Simulation summary

## In2WO6 (P42/mnm), (001) surface, 4.8 Å film
WC results
theoretical band gap: 0.79 eV

## ferroelectric NaNO₂
HSE06@PBE results
theoretical band gap: 4.34 eV
lab value: optical gap 3.14 eV (single crystal, 298 K, approximate, optical absorption edge)

## monoclinic ordered Al₀.₂₅In₀.₅Ga₀.₂₅P₀.₂₅As₀.₇₅ (Pm, no. 6)
DFT-PBEsol results
theoretical band gap: 0.47 eV

## trigonal Mg₆S₃Te₂Se (P31m, no. 157)
HSE06@PBE results
theoretical band gap: 2.73 eV

## Cd2SSe (P3m1), (11-20) surface, 4.2 Å film
PBE0@PBE results
theoretical band gap: 3.86 eV

## orthorhombic OsB₂
DFT-PBEsol results
theoretical band gap: 0.00 eV
lab value: band gap 0 eV (a metal, no gap)

## monoclinic cobalt nickel silicide CoNiSi₄ (C2/m, no. 12), (110)-oriented surface, thickness t = 10.8 Å
DFT (r2SCAN) results
theoretical band gap: 0.00 eV

## Sc2O3 (C2/m), (100) surface, 11.3 Å film
hybrid DFT (HSE06) results
theoretical band gap: 5.48 eV
lab value: bulk Sc2O3 (Ia-3): band gap 5.9 eV (single crystal)

## rhombohedral ordered LiTa₀.₂₅Nb₀.₇₅O₃ (R3, no. 146)
DFT (r2SCAN) results
theoretical band gap: 3.97 eV
lab value: LiTa0.25Nb0.75O3 (alloy, R3c): band gap 4.1 eV (diffuse reflectance)

## InGaAlAs3 (P3m1)
DFT (r2SCAN) results
theoretical band gap: 0.63 eV

## rhombohedral BiSbSTe₂ (R3m, no. 160), atomically thin sheet, 2L
r2SCAN+rVV10 results
theoretical band gap: 0.72 eV

## CaLaAlO4 (I4mm), (100) surface, 3.7 Å film
DFT (r2SCAN) results
theoretical band gap: 3.60 eV

## trigonal In₃Sb₂As (P3m1, no. 156)
DFT-PBE results
theoretical band gap: 0.00 eV

## rhombohedral ordered Ge₂Sn₀.₅Si₀.₅N₄ (R3m, no. 160)
DFT (r2SCAN) results
theoretical band gap: 1.82 eV

## wurtzite Si₀.₅Ge₀.₅ (P6₃mc, no. 186), (101̄0)-oriented surface, 13.5 Å thick hydrogen-passivated film
HSE06@PBE results
theoretical band gap: 1.33 eV
lab value: Si0.5Ge0.5 (alloy, amorphous): optical gap 1.45 eV (film, hydrogenated a-Si,Ge:H, about 50 at.% Ge, glow discharge, Tauc plot)

## monoclinic ordered ZrGe₀.₅Si₁.₅N₄ (C2/m, no. 12)
DFT (LDA) results
remark: doubtful: the gap is so narrow that the bands may be crossed or inverted
theoretical band gap: 0.06 eV